* ZnSiN2 (zinc silicon nitride) (P3m1), under biaxial strain of +2.4% in the (0001) plane: GW (G0W0@PBE) computed minimum vertical band gap 1.471 eV
* SnGe2SiO8 (C2/m): PBE0@PBE computed minimum vertical band gap 4.870 eV
* ScAsO4 (I-4): PBEsol0 computed minimum vertical band gap 7.301 eV
* ordered Mg0.25Zn0.75O (I-42m), under biaxial strain of -3% in the (100) plane: HSE06@PBE computed minimum vertical band gap 2.988 eV; vs experimental value: Mg0.25Zn0.75O (alloy, P63mc): band gap 3.83 eV (film, optical absorption)
* HfSSe (P-3m1): PBE0@PBE computed minimum vertical band gap 2.554 eV
* Cd4SSeTe2 (P3m1), uniaxially strained by +2% along [0001]: HSE computed minimum vertical band gap 0.605 eV
* ordered Hf0.5Ti0.5S2 (P2/m), at 4 gigapascals: HSE (remark: doubtful: the step to a band edge, which was taken from another method's bands, may not hold here) computed minimum vertical band gap 0.562 eV
* Cd5S2SeTe2 (I-4m2): HSE06+D3(BJ) computed minimum vertical band gap 1.226 eV
* AuLi2KO2 (I4mm): mBJ computed minimum vertical band gap 4.384 eV
* ordered Ge0.75Si0.25O2 (R-3): HSE06@PBE computed minimum vertical band gap 3.470 eV
* calcite-type indium borate: GW (G0W0@PBE) computed minimum vertical band gap 5.295 eV
* YAgCs2Cl6 (Fm-3m), uniaxially strained by +1.5% along [001]: HSE06@PBE computed minimum vertical band gap 5.872 eV
* SnHfPb2O6 (Pmm2), lattice fixed to that of Pb2TiSnO6: HSE computed minimum vertical band gap 3.651 eV
* α-CsCl (Pm-3m), at 2 GPa: HSE06@PBE computed minimum vertical band gap 6.507 eV; vs experimental value: CsCl (CsCl type, Pm-3m) at ambient pressure: band gap 8.3 eV (mostly low-temperature values)
* WMoSe4 (P-6m2): PBEsol0 computed minimum vertical band gap 2.518 eV; vs experimental value: WMoSe4 (alloy, P63/mmc): smallest direct gap 1.56 eV (optical absorption at room temperature)
* PbRb2GeO4 (C2), lattice fixed to that of Cs2PbGeO4: mBJ computed minimum vertical band gap 3.983 eV
* Mg5HgS6 (P3m1): PBE0@PBE computed minimum vertical band gap 3.059 eV
* In3GaSe2S2 (R3m), -1.5% biaxial strain in the (0001) plane: PBE+D3(BJ) computed minimum vertical band gap 0.880 eV
* GeSi2O6 (C222): HSE computed minimum vertical band gap 6.593 eV
* Li2CuTeS3I (Cm), +2% biaxial strain in the (010) plane, other dimensions held: GGA-PBEsol computed minimum vertical band gap 1.051 eV
* ordered InP0.875As0.125 (Cm): HSE06@PBE computed minimum vertical band gap 1.115 eV
* AlF3 (Pm-3m), +1.5% biaxial strain in the (111) plane: HSE06@PBE computed minimum vertical band gap 10.55 eV; vs experimental value: unstrained AlF3 (R-3c): band gap 11.0 eV (approximate value)
* SnMg2GeO6 (R3): mBJ computed minimum vertical band gap 4.857 eV
* YAl5N6 (P4/mmm): HSE06@PBE computed minimum vertical band gap 1.842 eV
* α-quartz-type aluminum phosphate: r2SCANh computed minimum vertical band gap 7.346 eV
* Li2CaSiO4 (I-42m): GGA-PBEsol computed minimum vertical band gap 5.816 eV
* WO3 (tungsten trioxide) (Pm-3m), under biaxial strain of +1% in the (001) plane: HSE06@PBE computed minimum vertical band gap 3.177 eV; vs experimental value: unstrained WO3 (P21/c): smallest direct gap 3.5 eV (direct optical gap, photoelectrochemical)
* BaCaTi2O6 (P4/mmm), -1% uniaxial strain along [110]: B3LYP computed minimum vertical band gap 3.818 eV
* NbLi5O5 (C2/m): HSE06@PBE computed minimum vertical band gap 5.171 eV
* B1 magnesium oxide, at 6 gigapascals: r²SCAN computed minimum vertical band gap 6.070 eV; vs experimental value: MgO (rock-salt, Fm-3m) at ambient pressure: band gap 7.8 eV (approximate)
* ZnAgLuP2 (P3m1), uniaxially strained by +1% along [0001]: HSE06@PBE computed minimum vertical band gap 1.528 eV
* AlTaO4 (aluminum tantalate) (I-4m2), under biaxial strain of -2% in the (001) plane: GW (G0W0@PBE) computed minimum vertical band gap 4.084 eV